| Formula | Symmetry | System | measured | Functional | Remark | Result |
|---|---|---|---|---|---|---|
| KGaH4 | F-43m | - | - | vdW-DF-cx | - | calculated direct gap E$_{g}$,dir 5.098 eV |
| trigonal bismuth oxysulfide | P$\bar{3}$m1, No. 164 | under biaxial strain of +2% in the (0001) plane | - | DFT-HSE06 | - | calculated direct gap E$_{g}$,dir 2.735 eV; elastic strain energy 6.591 meV atom⁻¹; average in-plane normal stress (+ tensile, − compressive) 2.792 GPa |
| tetragonal BaScSiF | P4/nmm, No. 129 | under biaxial strain of +0.75% in the (100) plane | - | DFT-HSE06 | - | calculated direct gap E$_{g}$,dir 1.405 eV; elastic strain energy 0.770 meV atom⁻¹; average in-plane normal stress (+ tensile, − compressive) 0.646 GPa |
| PtSe2 | R-3m | - | - | rVV10 | doubtful: the gap is so narrow that the bands may be crossed or inverted | calculated direct gap E$_{g}$,dir 0.517 eV |
| tetragonal ordered Cs$_{1.5}$Rb$_{0.5}$Te | P$\bar{4}$m2, No. 115 | - | - | r2SCAN+D3(BJ) | - | calculated direct gap E$_{g}$,dir 2.232 eV |
| half-Heusler ZrPdSn | - | under biaxial strain of +2% in the (111) plane | - | evGW@r2SCAN | - | calculated direct gap E$_{g}$,dir 1.586 eV |
| 2H-silicon carbide | P6$_{3}$mc, No. 186 | +0.5% [11$\bar{2}$0] uniaxial strain | unstrained SiC (3C, F-43m): smallest direct gap = 6.0 eV (298 K) | DFT-r2SCAN | - | calculated direct gap E$_{g}$,dir 4.430 eV |
| beta-TaNO | P2$_{1}$/c, No. 14 | under biaxial strain of -1% in the (001) plane | unstrained TaNO (P21/c): smallest direct gap = 2.67 eV (powder, optical) | DFT-HSE06 | - | calculated direct gap E$_{g}$,dir 3.380 eV |
| orthorhombic AgCu$_{2}$AsS$_{4}$ | Pmn2$_{1}$, No. 31 | - | - | r2SCANh | - | calculated direct gap E$_{g}$,dir 0.971 eV |
| stannite Cu$_{2}$HgGeS$_{4}$ | I$\bar{4}$2m, No. 121 | sheared by +1.12% between the [001] and [110] axes | unstrained Cu2HgGeS4 (high-temperature orthorhombic, Pmn21): band gap = 1.6 eV | DFT-HSE06 | - | calculated direct gap E$_{g}$,dir 1.120 eV |
| rock-salt NaBr | Fm-3m | at 6 GPa | NaBr (rock-salt, Fm-3m) at ambient pressure: band gap = 7.5 eV (approximate) | GW (G0W0 from PBEsol) | - | calculated direct gap E$_{g}$,dir 7.305 eV |
| monoclinic aluminum monoselenide | C2/m, No. 12 | - | - | rev-vdW-DF2 | - | calculated direct gap E$_{g}$,dir 2.147 eV |
| tetragonal scandium tantalate | I4$_{1}$/amd, No. 141 | - | - | DFT-r2SCAN | - | calculated direct gap E$_{g}$,dir 4.425 eV |
| LaPO4 | I41/a | on the lattice of LaAsO4 | unstrained LaPO4 (P21/c): optical gap = 8.0 eV (host exciton creation energy near 10 K) | DFT-HSE06 | - | calculated direct gap E$_{g}$,dir 6.486 eV |
| orthorhombic BaMg$_{2}$SeS$_{2}$ | Immm, No. 71 | uniaxially strained by +3% along [001], zero transverse strain | - | DFT-r2SCAN | - | calculated direct gap E$_{g}$,dir 2.296 eV |
| GaS | R-3m | +2.25% shear strain between [1-100] and [0001] | GaS (3-layer polytype, R-3m): band gap = 2.55 eV (film, room-temperature photoluminescence) | HSE06+D3(BJ) | - | calculated direct gap E$_{g}$,dir 2.616 eV |
| ZnAl2O4 spinel | Fd-3m | - | - | optB88-vdW | - | calculated direct gap E$_{g}$,dir 4.019 eV |
| cubic NaAu$_{3}$TiS$_{4}$ | P$\bar{4}$3m, No. 215 | - | - | TASK | - | calculated direct gap E$_{g}$,dir 1.620 eV |
| stannite Cu$_{2}$HgSiTe$_{4}$ | - | +0.8% [100] uniaxial strain | - | DFT-HSE06 | - | calculated direct gap E$_{g}$,dir 0.807 eV |
| monoclinic CdSnSiO$_{5}$ | C2/c, No. 15 | - | - | WC | - | calculated direct gap E$_{g}$,dir 2.342 eV |
| orthorhombic Na$_{3}$InP$_{2}$ | Ibam, No. 72 | - | Na3InP2 (P21/c): band gap = 1.37 eV (powder, UV-Vis reflectance) | DFT-HSE06 | - | calculated direct gap E$_{g}$,dir 1.525 eV |
| antifluorite potassium sulphide | - | - | - | HSE06@PBE | - | calculated direct gap E$_{g}$,dir 3.563 eV |
| quicklime | - | at 4 gigapascals | CaO (NaCl type, Fm-3m) at ambient pressure: smallest direct gap = 6.88 eV (single crystal, 2 K, direct gap at X point) | DFT (LDA) | - | calculated direct gap E$_{g}$,dir 3.772 eV |
| orthorhombic Li$_{2}$CdCl$_{2}$Br$_{2}$ | Cmmm, No. 65 | - | - | PBE0 | - | calculated direct gap E$_{g}$,dir 5.185 eV |
| monoclinic ZnPSeS$_{2}$ | C2/m, No. 12 | - | - | r2SCAN+D3(BJ) | - | calculated direct gap E$_{g}$,dir 2.455 eV |
| orthorhombic barium disilicide | - | -3% [010] uniaxial strain | BaSi2 (Pnma): smallest direct gap = 1.39 eV (film, 500 nm, 295 K, direct absorption edge from photocurrent spectrum) | SCAN | - | calculated direct gap E$_{g}$,dir 1.187 eV |
| rhombohedral ordered AlAs$_{0.2}$Sb$_{0.8}$ | R3m, No. 160 | -2.4% biaxial strain in (0001), no Poisson relaxation | - | DFT-HSE06 | - | calculated direct gap E$_{g}$,dir 1.225 eV |
| rhombohedral ordered Ge$_{0.75}$Si$_{0.25}$ | R3m, No. 160 | under biaxial strain of -1% in the (0001) plane | - | evGW0@r2SCAN | - | calculated direct gap E$_{g}$,dir 1.435 eV |
| orthorhombic ordered Si$_{0.5}$Sn$_{0.5}$O$_{2}$ | Cmmm, No. 65 | - | - | DFT-PBEsol | - | calculated direct gap E$_{g}$,dir 2.108 eV |
| rhombohedral strontium sulfide | R3m, No. 160 | - | SrS (NaCl type, Fm-3m): smallest direct gap = 4.83 eV (single crystal, 2 K, direct gap at X point) | evGW0@PBEsol | - | calculated direct gap E$_{g}$,dir 4.453 eV |
| Cd3Zn3S2Se4 | P3m1 | +1.6% uniaxial strain along [1-100], other dimensions held | - | M06-SX | - | calculated direct gap E$_{g}$,dir 1.824 eV |
| monoclinic ordered CuZn$_{0.5}$Cd$_{0.5}$VO$_{4}$ | C2/m, No. 12 | - | - | DFT-HSE06 | - | calculated direct gap E$_{g}$,dir 2.450 eV |